Simulation summary

Crystal & Space group & System & Functional & Remark & Result & experimental value \\
\hline
Hf4SeS & P-6m2 & - & DFT (r2SCAN) & - & cell length a 3.410 Å; unit-cell edge length c 11.98 Å; density ρ 11.35 g/cm³; average nearest-neighbour interatomic distance 2.694 Å & - \\
TiAl3-type Pd$_{3}$In & - & - & PBEsol+DMFT & - & max. long-lived d moment (PM state) 0.019 Bohr magnetons; largest instantaneous d-shell moment m$_{inst}$ 0.684 Bohr magnetons; quasiparticle mass renormalization 1.041 & - \\
CaSn$_{2}$S$_{3}$ & P$\bar{3}$m1, No. 164 & - & MS0 & - & electron effective mass m* 0.25 m_e & - \\
SrHgSn & P6$_{3}$mc, No. 186 & ε_[0001] = +1%, uniaxial & rev-vdW-DF2 & - & theoretical band gap E$_{g}$ 0.00 eV & - \\
Bi$_{2}$Te$_{2}$SeS & P$\bar{1}$, No. 2 & - & PBEsol+D3(BJ) & doubtful: it includes the strain energy of another functional's geometry & formation energy from the elements -0.24 eV/atom & - \\
Al$_{3}$N$_{2}$P & P3m1, No. 156 & sheared by +1.5% between the [0001] and [11$\bar{2}$0] axes & optB88-vdW & - & theoretical band gap E$_{g}$ 0.00 eV & - \\
MgSn$_{2}$Te$_{3}$ & P$\bar{3}$m1, No. 164 & - & DFT (r2SCAN) & - & volume per atom 30.5 Å³/atom & - \\
Ta$_{5}$Zn & P$\bar{6}$2m, No. 189 & - & DFT (r2SCAN) & - & density ρ 15.12 g/cm³; average nearest-neighbour interatomic distance 2.901 Å; cell length a 5.033 Å; unit-cell edge length c 4.857 Å; average distance from the Ta site to its 12 nearest neighbors 2.928 Å & - \\
Cs$_{2}$KLa$_{3}$Te$_{6}$ & C2/m, No. 12 & - & r2SCAN+D3(BJ) & - & formation energy from the elements -1.75 eV/atom & - \\
Fe$_{7}$Al$_{2}$ & P$\bar{3}$m1, No. 164 & pressure: 6 GPa & DFT (r2SCAN) & - & cell length a 4.047 Å; unit-cell edge length c 7.374 Å; density ρ 7.063 g/cm³; average nearest-neighbour interatomic distance 2.418 Å; distance from iron to the closest atom in its first coordination shell 2.368 Å; maximum first-shell bond length around iron 2.882 Å & - \\
TiVW & I4mm, No. 107 & - & hybrid DFT (HSE06) & - & volume per atom 15.2 Å³/atom & - \\
Na$_{2}$HgSiS$_{4}$ & I$\bar{4}$2m, No. 121 & - & DFT (PBEsol) & - & C$_{44}$ -0.07 GPa & - \\
β-SrCN2 & R-3m & - & DFT (PBEsol) & - & volume per atom 16.9 Å³/atom & volume = 17.12 Å³/atom (293 K, diffraction) \\
LaScNi$_{2}$ & Amm2, No. 38 & - & DFT (PBEsol) & - & bulk modulus B$_{0}$ 78 GPa & - \\
Hg$_{2}$Zn$_{3}$S$_{2}$Te$_{3}$ & Imm2, No. 44 & ε_[100] = -2%, uniaxial & DFT (PBEsol) & - & volume per atom 26.4 Å³/atom & - \\
Ca2SiGeO6 & Fm-3m & - & DFT (r2SCAN) & - & formation energy from the elements -2.75 eV/atom & - \\
Ba$_{4}$Hf$_{3}$O$_{10}$ & I4/mmm, No. 139 & - & hybrid DFT (HSE06) & - & theoretical direct band gap 5.298 eV & - \\
SrAg$_{5}$ & F$\bar{4}$3m, No. 216 & pressure: 1 GPa & PET-OMat-S (machine-learned potential) & - & lowest optical-branch frequency at the BZ center (negative for an imaginary mode) 48.47 cm-1 & - \\
RaGa$_{2}$Br$_{6}$ & R3, No. 146 & - & HSEsol & - & theoretical direct band gap 4.138 eV & - \\
Hf$_{3}$ZrTa$_{4}$N$_{4}$ & I4mm, No. 107 & - & DFT (PBEsol) & - & D(E) averaged from about 0.4 eV below to about 0.4 eV above E$_{F}$ 0.448 states/eV per atom; Voigt–Reuss–Hill shear modulus 110.1 GPa; Hill-averaged Young's modulus 286.0 GPa; highest Gamma-point phonon wavenumber of the calculated cell 594.5 cm-1; mixing enthalpy with respect to P4/nmm ZrTaN and P4/nmm HfTaN 0.606 meV/atom; Poisson's ratio (Voigt–Reuss–Hill average) 0.299 & - \\
BaScAgTe$_{3}$ & Cmcm, No. 63 & - & DFT (PBEsol) & - & volume per atom 29.3 Å³/atom & - \\
CO$_{2}$-I & - & pressure: 6 GPa & r2SCAN+D3(BJ) & - & lowest optical-branch frequency at the BZ center (negative for an imaginary mode) 118.5 cm-1 & - \\
beta-MoGe$_{2}$ & I4/mmm, No. 139 & under uniaxial strain of +1.6% in the [001] direction, other dimensions fixed & r2SCAN+D3(BJ) & - & theoretical band gap E$_{g}$ 0.00 eV & unstrained MoGe2 (phase not stated): band gap = 0 eV (metallic, no gap) \\
Na$_{3}$TaS$_{2}$Se$_{2}$ & Fmm2, No. 42 & - & DFT (r2SCAN) & without LO-TO splitting & highest-frequency Γ mode without LO–TO splitting 433 cm-1 & - \\